tetragonal U5Ge3 [#140] was studied in PBEsol, where its volume equals 20 Å³/atom. In the lab, U5Ge3 (P63/mcm) shows a volume of 23.05 Å³/atom (diffraction).

tetragonal FeTa4Si [#124] was studied in r²SCAN, where its net magnetic moment equals 0.0 μB/atom.

tetragonal Ni9Nb2Ta [#139] was studied in r²SCAN, where its net magnetic moment equals 0.0 μB/atom.

orthorhombic W2TaScC4 [#58] was studied in r²SCAN, where its volume equals 11 Å³/atom.

Within HSE06+D3, tetragonal In7TlP8S32 [#82] is found to have a net magnetic moment of 0.0 μB/atom.

Within r²SCAN, a (110)-oriented surface of pyrochlore Lu2Ge2O7 is found to have an ionization energy of 6.2 eV.

Within r²SCAN, monoclinic La2Ca3Sb3O14 [#12] is found to have a density of 5.44 g/cm³, an energy above competing phases of 47 meV/atom, a cohesive energy of 5.39 eV/atom and a states at Fermi level of 0.29 per eV per atom.

Within r²SCAN, monoclinic PdFe [#10] is found to have a volume of 14 Å³/atom.

Within r²SCAN, orthorhombic Fe6Li3Ge4 [#71] is found to have a formation energy of 0.0 eV/atom.

Within r²SCAN, T2-Al2MgC2 [#164] is found to have an electronic permittivity by r2SCAN of 7.26.

Within r²SCAN, a (0001)-oriented surface of rhombohedral Pd6Ba9O2 [#148] is found to have a work function of 2.0 eV.

Within HSE06, orthorhombic InGd3S6 [#58] is found to have a calculated band gap of 1.8 eV.

calcite-type InBO3 [#167] was studied in first-order quasi-harmonic phonons in HSE06 (with r²SCAN's k-mesh correction), where its volume at 300 K with vibrations by HSE06 equals 10.58 Å³ per atom, its share of the positive part of the expansion at 300 K that modes with a negative Grüneisen parameter cancel, by HSE06 equals 1 %, its thermal expansion along a at 300 K by HSE06 equals 1.5 10⁻⁶/K, its thermal expansion along b at 300 K by HSE06 equals 1.5 10⁻⁶/K, its thermal expansion along c at 300 K by HSE06 equals 12.2 10⁻⁶/K and its lowest thermal expansion in any direction at 300 K by HSE06 equals 1.5 10⁻⁶/K. In the lab, it shows a volume of 10.36 Å³/atom (296 K, diffraction).

Ba2SrZrW2O5N4 [Cc] was studied in r²SCAN+rVV10, where its bulk modulus equals 137 GPa.

rhombohedral SrHfB2O6 [#148] was studied in r²SCAN, where its volume equals 12 Å³/atom.

cubic AgSbO3 [#227] (element: Ag, temperature: 600, vacancies: 4) was studied in PET-MAD corrected by r²SCAN, by classical dynamics (remark: an upper limit), where its log10 of Ag's tracer diffusion coefficient (or its upper limit) at 600 K with 4% of its sites empty, in dynamics under a potential corrected by DFT equals -8.04 cm²/s and its log10 of Ag's ionic conductivity (or its upper limit) at 600 K with 4% of its sites empty, in dynamics under a potential corrected by DFT equals -3.26 S/cm.